formula  space group  case  method  result  measured
CoAl2O4  Fd-3m  double counting: fixed, kelvin: 600  PBEsol+DMFT at 600 K with a fixed double counting, paramagnetic  maximum single-axis long-lived local moment of the paramagnetic phase from DMFT 2.8 μ_B; highest DMFT-calculated instantaneous local moment along the quantization axis 2.84 μ_B  -
TlSbSe$_{2}$  P2$_{1}$/m  -  r²SCAN  volume per atom 29.2 Å³ per atom  TlSbSe2 (Cmmm): volume = 28.21 Å³/atom (diffraction)
VNiSb$_{2}$  Pmma  -  r²SCAN  theoretical band gap 0.00 eV  -
TlBaO2I  Cmcm  -  HSE06  volume per atom 27.0 Å³ per atom  -